We ran r2SCAN+rVV10 on AlHg3AsTe3 (space group R3m) and found that its K0 is 45 GPa.
When InZnSc2 (space group Fm-3m) is calculated with r2SCAN (remark: the magnetic order is undecided), the magnetic moment is 0.04 μ_B/atom.
We ran r2SCAN on VAl2O4 (space group P4_122) and found that its magnetic moment is 0.00 μ_B/atom.
When MgBa (space group Pm-3m) is calculated with PBE, the cell volume per atom is 41.5 A^3/atom.
We ran PBE on Nb3CoB4 (space group Immm) and found that its G-modulus is 152 GPa and its E is 377 GPa.
We ran r2SCAN on Li2SiAs2 (space group P212121) and found that its D_calc is 3.32 g/cm^3 and its crystal binding energy relative to isolated atoms is 3.25 eV/atom.
When CrTl2NaCl6 (space group P-3m1) is calculated with r2SCAN+U, the magnetic moment is 0.00 μ_B/atom.
We ran r2SCAN+U on MnFe4F15 (space group C2) and found that its ΔHf is -2.65 eV/atom.
We ran r2SCAN on Na2AgBi (space group P63/mmc) and found that its D_calc is 5.57 g/cm^3, its energy above the convex hull of competing phases is 30 meV per atom, its crystal binding energy relative to isolated atoms is 2.16 eV/atom and its DOS(EF) is 0.019 per eV per atom.
We ran LDA on LiO3 (space group Imm2) (compare: mixture) and found that its DFT-LDA atomic volume is 8.64 A^3/atom, its LDA formation energy is -0.937 eV/atom and its highest LDA on-site magnetic moment is 0.09 Bohr magnetons. Experimentally, it has a volume of 9.78 Å³/atom (diffraction).
We ran HSE06 on Li2CuAs (space group P63/mmc) and found that its cell volume per atom is 14.9 A^3/atom.
We ran PBE on Pd2CoH2 (space group I4/mmm) and found that its largest site-resolved magnetic moment is 2.02 Bohr magnetons, its magnetic polarization J is 0.00 T, its absolute spin polarisation at the Fermi level is 0.0 % and its energy by which FM order is favored over the best competing order is -9 meV per magnetic atom.
When FeLaGe3 (space group I4mm) is calculated with PBE, the D_calc is 7.18 g/cm^3, the energy above the convex hull of competing phases is -59 meV per atom, the crystal binding energy relative to isolated atoms is 4.60 eV/atom and the DOS(EF) is 0.52 per eV per atom.
We ran PBEsol on zircon-type CrYO4 and found that its magnetic moment is 0.17 μ_B/atom.
When BiInK2 (space group Ibca) is calculated with r2SCAN, the magnetic moment is 0.00 μ_B/atom.
We ran HSE06 on CuCsS (space group Cmcm) and found that its theoretical Eg is 2.66 eV.
When BaGeB2O6 (space group P1) is calculated with PBE, the D_calc is 4.63 g/cm^3 and the crystal binding energy relative to isolated atoms is 6.02 eV/atom.
When Tl5S2Br (space group I4/mcm) is calculated with r2SCAN with spin-orbit coupling, the E_inv (r2SCAN, negative for inverted bands) is 0.59 eV.
When RbCsSe (space group Pnma) is calculated with HSE06, on r2SCAN+rVV10's cells, the dE_g/dP (HSE06) is 250.1 meV per GPa.
When Au2Nb3 (space group I4/mmm) is calculated with PBE, the D_calc is 12.46 g/cm^3, the energy above the convex hull of competing phases is -46 meV per atom, the crystal binding energy relative to isolated atoms is 5.58 eV/atom and the DOS(EF) is 0.72 per eV per atom.
We ran r2SCAN on Nb2V3Ir (space group P63/mmc) and found that its cell volume per atom is 15.2 A^3/atom.
We ran r2SCAN on Pd2Ni5Lu12 (space group Imm2) and found that its ΔHf is -0.40 eV/atom.
When AlScSi2O7 (space group C2) is calculated with r2SCAN, the D_calc is 3.48 g/cm^3, the energy above the convex hull of competing phases is 34 meV per atom and the crystal binding energy relative to isolated atoms is 6.61 eV/atom.
When Sc2CdSe4 (space group P-3m1) (without spin polarization) is calculated with r2SCAN+rVV10, the G-modulus is 15.6 GPa and the E is 41.9 GPa.